DFT results

Calculations on B$_2$Al$_6$N$_4$Sb$_3$As [#8] with GGA-PBEsol yield a crystallographic density D$_x$ of 4.120 g/cm3, a mean nearest-neighbor separation of 1.998 angstrom, an a-axis length of 12.28 angstrom, a lattice parameter b of 8.271 angstrom, a cell parameter along the c axis of 6.259 angstrom and a β (conventional cell) of 120.4 deg.

With r2SCAN+rVV10, we obtain for Cr$_4$W$_4$Ta [#139] a DOS within ~0.2 eV of E$_F$ of 0.491 states/eV per atom.

Calculations on six-layer hexagonal RuBaO$_3$ with BEEF-vdW yield a calculated band-gap energy of 0.0 eV.

With HSE, we obtain for Au5Zn4Ge [P4/mmm] (at 16 GPa) a calculated band-gap energy of 0.0 eV.

Calculations on Cd$_6$S$_2$SeTe$_3$ [#156] with HSE yield an E$_f$ of -0.6 eV atom⁻¹.

Calculations on vacancy-ordered double perovskite Rb$_2$TeCl$_6$ [#225] with LDA yield a calculated lowest direct bandgap of 2.542 eV.

With PET-OMat-S+D3(BJ) (machine-learned potential), we obtain for SbSe$_2$ [#12] a cell volume per atom of 27 A^3/atom.

With HSE06@PBE, we obtain for monoclinic HfO2 [P21/c] (-2.25% biaxial strain in the (001) plane, other dimensions held) a calculated lowest direct bandgap of 6.006 eV. Measurements on unstrained HfO2 (monoclinic, P21/c) find a smallest direct gap of 5.61 eV (powder, 300 K, diffuse reflectance).

Calculations on 1T-HfSe$_2$ (uniaxial strain ε = +1.5% along [1$\bar{1}$00]) with HLE17 yield a calculated lowest direct bandgap of 1.521 eV. Experiment gives unstrained HfSe2 (1T, P-3m1) a smallest direct gap of 2.02 eV (reflectivity).

Calculations on Cs4Te3Se [Pm] with revTPSS yield an onset energy of strong light absorption (abs. coeff. 10/μm) of 1.833 eV, a spectral reflectance at 589 nm of 20.52 %, an index of refraction n for 589 nm light of 2.304, a k (589 nm) of 0.824, an index of refraction n for 193 nm light of 1.439 and a k (193 nm) of 1.316.

Calculations on ZnCd$_5$SSe$_5$ [#156] with HSE yield an a-axis length of 4.258 angstrom, a cell parameter along the c axis of 21.00 angstrom, a crystallographic density D$_x$ of 5.309 g/cm3, a mean nearest-neighbor separation of 2.592 angstrom, a minimum first-shell distance around S of 2.530 angstrom and a longest S bond length in the first coordination shell of 2.551 angstrom.

Calculations on Pb$_2$Ir [#12] with GGA-PBEsol yield a DOS within ~0.2 eV of E$_F$ of 0.540 states/eV per atom.

Calculations on Ba2AgSbO6 [I4/m] (+2.4% uniaxial strain along [001]) with SevenNet-0+D3(BJ) (machine-learned potential) yield a strain energy of 1.992 meV atom⁻¹ and a σ$_{uniaxial}$ (tensile > 0) of 1.739 GPa.

Calculations on WHfSi$_2$C$_4$ [#156] (P3m1 ordered phase, 10% dissimilar pairs) with r²SCAN yield a cell volume per atom of 12 A^3/atom.

Calculations on GeBi$_2$Sb$_2$Te$_7$ [#164] with LDA (remark: without LO-TO splitting) yield an ω$_{max}$(Γ) of 168 cm-1.

With SG4, we obtain for AgBa$_4$P [#10] a cell volume per atom of 48 A^3/atom.

With r²SCAN, we obtain for Co$_4$Ir$_2$MoTi [#38] a compression modulus of 286 GPa.

Calculations on Bi2Ge2Se7 [C2/m] with r²SCAN yield a median optical excitation energy of 1.992 eV.

With GGA-PBEsol, we obtain for AgAlTe2 [I-42d] an a-axis length of 6.284 angstrom, a cell parameter along the c axis of 12.12 angstrom, a crystallographic density D$_x$ of 5.414 g/cm3 and a mean nearest-neighbor separation of 2.662 angstrom. In experiments on it, a = 6.309, c = 11.85 Å (chalcopyrite, 298 K).

Calculations on HfVSnS6 [P3m1] (spins alternating (10-10) planes) with r2SCAN+D3(BJ) yield a DOS within ~0.4 eV of E$_F$ of 0.300 states/eV per atom and a max. atomic spin moment m$_s$ of 1.162 μ_B.

Calculations on Ti$_3$Ca$_4$O$_{10}$ [#139] with r²SCAN yield a hole conductivity effective mass (directional harmonic mean) of 1.297 mₑ.

Calculations on phenanthrene (C$_{14}$H$_{10}$) (under 1.5 GPa) with rVV10 yield a cell volume per atom of 9 A^3/atom. In the lab, C14H10 (P21) at ambient pressure shows a volume of 10.09 Å³/atom (diffraction).

With TASK, we obtain for C$_5$FeO$_5$ [#15] (under 3 GPa) (remark: doubtful) a hole conductivity effective mass (directional harmonic mean) of 6.756 mₑ.

With PET-MAD-S 1.6 (machine-learned potential), we obtain for Be$_2$Ge$_2$P$_3$Sb [#5] (same cell size and shape as Be$_2$Ge$_2$P$_3$As) a compression modulus of 96 GPa.